cubic elemental selenium (Pm-3m, #221) was studied in PBEsol, where its atomic volume equals 21.6 Å³/atom. In experiments on Se (P21/c), the volume is 29.25 Å³/atom (150 K, diffraction).